DFT results

1. tetragonal Au₅AgZn (space group P4/mmm, no. 123): TM (remark: doubtful: it includes the strain energy of another functional's geometry) formation energy from the elements -0.01 eV/atom
2. monoclinic GeHfO₃ (space group P2₁/m, no. 11): HSE06 theoretical direct band gap 3.591 eV
3. orthorhombic ordered ZrTe₀.₅Se₀.₅ (space group Imma, no. 74): r2SCAN mean interatomic distance between tellurium and its 6 nearest neighbouring atoms 3.099 angstrom
4. trigonal Ba₂MgSb₂ (space group P3̄m1, no. 164): r2SCAN-L average volume per atom 39.2 Å³ per atom
5. tetragonal CuInSn (space group P4₂/mmc, no. 131), on the lattice of AuInSn: HISS theoretical band-gap energy 0.00 eV
6. cubic GdB₆ (gadolinium hexaboride) (space group Pm3̄m, no. 221): PBEsol magnetic moment per atom 0.97 μB per atom
7. Zn4InGaO7 (space group P63/mmc), -1.2% biaxial strain in the (11-20) plane: PBEsol lowest zone-centre optic mode frequency (negative when imaginary) 24.16 cm⁻¹
8. NiGaSn (space group F-43m): MS-B86bl average volume per atom 17.2 Å³ per atom
9. MnP-type nickel monosilicide, +1% biaxial strain in the (100) plane: MS-PBEl theoretical band-gap energy 0.00 eV; vs lab value: unstrained NiSi (Pnma): band gap = 0 eV (a metal, no gap)
10. rhombohedral Sr₂Al₃Sn (space group R3̄m, no. 166): OFR2 density of electronic states g(E) within roughly 0.2 eV on either side of the Fermi level 0.433 states/eV per atom
11. hexagonal CaNi₂Ga (space group P6₃/mmc, no. 194): PET-OMat-S (machine-learned potential) incompressibility 63 GPa
12. orthorhombic Zr₃MoIr₂ (space group Cmmm, no. 65): PBEsol (remark: without LO-TO splitting) highest-frequency Γ mode without LO–TO splitting 230 cm⁻¹
13. TaIrSi (space group F-43m): HSE06 formation energy from the elements -0.93 eV/atom
14. monoclinic In₄As₂NP (space group Cm, no. 8), at 1 GPa: r2SCANh theoretical band-gap energy 0.20 eV
15. hexagonal tantalum diboride, -1.2% biaxial strain in the (10-10) plane: PET-MAD-S 1.6 (machine-learned potential) lowest zone-centre optic mode frequency (negative when imaginary) 418.4 cm⁻¹
16. tetragonal BaTeSe₂ (space group P4mm, no. 99), +1% biaxial strain in the (001) plane: r2SCAN (remark: doubtful: the k-points may have missed a band edge, or a crossing of bands) density of electronic states g(E) within roughly 0.2 eV on either side of the Fermi level 0.028 states/eV per atom
17. monoclinic Si₄GeC₃ (space group Cm, no. 8): r2SCAN average volume per atom 12.9 Å³ per atom
18. α-molybdic anhydride (space group Pnma, no. 62): rVV10 (remark: without LO-TO splitting) highest-frequency Γ mode without LO–TO splitting 1004 cm⁻¹; vs lab value: highest zone-centre phonon = 996 cm⁻¹ (orthorhombic alpha, 300 K, micro-Raman)
19. tetragonal BeZn₃Te₄ (space group P4̄m2, no. 115): PBEsol lowest zone-centre optic mode frequency (negative when imaginary) 48.37 cm⁻¹, average lattice thermal conductivity at 300 K 14.96 W/m·K, lattice thermal conductivity perpendicular to the c axis at 300 K 16.06 W/m·K, lattice contribution to the c-axis thermal conductivity at 300 K 12.75 W/m·K, mean phonon thermal conductivity κph at 300 K, excluding phonon-isotope scattering 15.61 W/m·K
20. rhombohedral InGa₃BSb₅ (space group R3m, no. 160): PET-OMat-S (machine-learned potential) (remark: without LO-TO splitting) highest-frequency Γ mode without LO–TO splitting 516 cm⁻¹
21. tetragonal PtAg₂In (space group I4̄m2, no. 119): r2SCAN+SOC density of electronic states g(E) within roughly 0.2 eV on either side of the Fermi level 0.329 states/eV per atom, average electron speed at the Fermi level 10.61 10⁵ m/s
22. hexagonal CoMoN₂ (space group P6₃/mmc, no. 194), on the lattice of CdMoN2: optB88-vdW+SOC magnetic moment per atom 0.71 μB per atom
23. Mo2RuAl3 (space group P63/mmc): rev-vdW-DF2 theoretical band-gap energy 0.00 eV
24. CsLi2BiBr6 (space group R-3), -1% biaxial strain in the (10-10) plane: r2SCAN (remark: without LO-TO splitting) highest-frequency Γ mode without LO–TO splitting 249 cm⁻¹
25. tetragonal Pb₃Sn₂SeTe₄ (space group I4mm, no. 107), +2.4% uniaxial strain along [100]: r2SCAN ΔE vs. the undeformed cell 2.987 meV atom⁻¹, uniaxial normal stress (compression negative) 1.211 GPa
26. trigonal K₃Ta₂BiO₉ (space group P3̄m1, no. 164): MACE-MPA-0 (machine-learned potential) elastic stiffness coefficient c44 110.5 GPa, Poisson's ratio νH in the Hill approximation 0.226, longitudinal wave speed cL in a polycrystal 6.343 km s⁻¹, isotropic aggregate VS 3.775 km s⁻¹, elastic Debye temperature θD 518.1 K
27. Ta5Mo3 (space group Im-3m): HSE06 density of electronic states g(E) within roughly 0.2 eV on either side of the Fermi level 0.901 states/eV per atom
28. triclinic Cd₄Hg₂S₄TeSe (space group P1, no. 1), +4.5% biaxial strain in the (001) plane: HSE06 theoretical band-gap energy 0.86 eV
29. rhombohedral YGaO₃ (space group R3̄c, no. 167), on the lattice of LaGaO3: r2SCAN lowest zone-centre optic mode frequency (negative when imaginary) -139.8 cm⁻¹, one-third of the trace of the high-frequency dielectric tensor 4.333, polarization-averaged long-wavelength refractive index 2.082, optical birefringence (extraordinary minus ordinary) -0.074
30. triclinic Ba₄Ge₂SeS₇ (space group P1, no. 1), on the lattice of Ba4Si2SeS7: RS-DDH theoretical direct band gap 3.659 eV
31. orthorhombic Zr₂CoSi₂ (space group Immm, no. 71), on the lattice of Zr2PdSi2: r2SCAN lowest zone-centre optic mode frequency (negative when imaginary) 149.9 cm⁻¹
32. rhombohedral Mo₂SSeTe₂ (space group R3m, no. 160), -1.2% biaxial strain in the (0001) plane: r2SCAN+rVV10 lattice constant a 3.349 angstrom, length of lattice vector c 40.33 angstrom, crystal density 7.096 g/cm3, average distance from each atom to its closest neighbor 2.552 angstrom, distance from selenium to the closest atom in its first coordination shell 2.525 angstrom, first-shell Se bond distance (max.) 2.525 angstrom